BeZnS2 (R3m, no. 160) by DFT (PBEsol) -> ε(0) 8
cubic perovskite rubidium zinc fluoride (Pm-3m, no. 221) by PBE+D3(BJ) -> ε(0) 8
NaCl-type silver chloride by DFT (PBEsol) -> ε(0) 12 [observed: static permittivity = 11.1]
strontium titanate (SrTiO3) (P4mm, no. 99), at 20 GPa by DFT (PBEsol) (remark: doubtful) -> ε(0) 109 [observed: SrTiO3 (Pm-3m) at ambient pressure: static permittivity = 300 (microwave)]
LiBO2 (P21/c), -1.5% uniaxial strain along [001] by DFT (PBEsol) -> ε(0) 5
ordered InGa0.5Al0.5O3 (P-6m2, no. 187), -4.5% biaxial strain in the (0001) plane, other dimensions held by DFT (PBE) -> ε(0) 10
ordered Ga0.5Al0.5P (P-4m2, no. 115), -2.4% biaxial strain in the (100) plane, other dimensions held by DFT (PBEsol) (remark: doubtful) -> ε(0) 11
SnWO5 (Pmc21, no. 26), +2% uniaxial strain along [001] by DFT (r2SCAN) -> ε(0) 8
LaCuOSe (P4/nmm) by DFT (PBEsol) -> ε(0) 20
2H-aluminum phosphide by DFT (PBEsol) -> ε(0) 11 [observed: AlP (F-43m): static permittivity = 9.8 (300 K)]
c-boron arsenide by r2SCAN+D3(BJ)-ATM -> ε(0) 9
GaAl2N3 (P3m1, no. 156), -1% biaxial strain in the (11-20) plane by DFT (PBEsol) -> ε(0) 9
tin dioxide (SnO2) (P42/nmc, no. 137) by revPBE (remark: doubtful) -> ε(0) 74 [observed: SnO2 (P42/mnm): static permittivity = 9 (ceramic)]
ordered Cd0.5Mg0.5Te (P3m1, no. 156), -0.8% biaxial strain in the (0001) plane by DFT (PBEsol) -> ε(0) 9
c-boron nitride, +1% biaxial strain in the (001) plane by PBE+D4 -> ε(0) 7 [observed: unstrained BN (F-43m): static permittivity = 7.1 (300 K, infrared reflectivity)]
CaPbTi2O6 (P4mm) by DFT (PBE) -> ε(0) 31 [observed: Ca0.50Pb0.50TiO3 (alloy): static permittivity = 525 (298 K, approximate, ~80 nm thick polycrystalline film)]
KO3Br (R3m, no. 160), -2% biaxial strain in the (0001) plane by DFT (PBE) -> ε(0) 6 [observed: unstrained KO3Br (R3m): static permittivity = 7.3 (298 K, at 2 MHz)]
ordered Mg0.5Zn0.5F2 (Cmmm, no. 65) by DFT (PBE) -> ε(0) 7
sphalerite zinc selenide by DFT-LDA (remark: doubtful) -> ε(0) 10 [observed: static permittivity = 9.1 (cubic, 300 K)]
wurtzite AlN (P63mc), +3.6% shear strain between [0001] and [1-100] by r2SCAN+D3(BJ)-ATM -> ε(0) 8 [observed: unstrained AlN (P63mc): static permittivity = 9.1 (zero frequency)]
vaterite calcium carbonate (Ama2 model) by DFT (PBE) -> ε(0) 8 [observed: CaCO3 (calcite, R-3c): static permittivity = 8 (300 K)]
nitratine (NaNO3) (R-3c), +2.4% biaxial strain in the (0001) plane, other dimensions held by DFT (PBEsol) -> ε(0) 6 [observed: unstrained NaNO3 (R-3c): static permittivity = 5.2 (293 K)]
wurtzite gallium nitride (P63mc, no. 186), -0.75% biaxial strain in the (0001) plane by DFT (PBE) -> ε(0) 11 [observed: unstrained GaN (hexagonal, P63mc): static permittivity = 9 (298 K)]
antifluorite sodium telluride, +0.8% uniaxial strain along [111] by PW91 -> ε(0) 8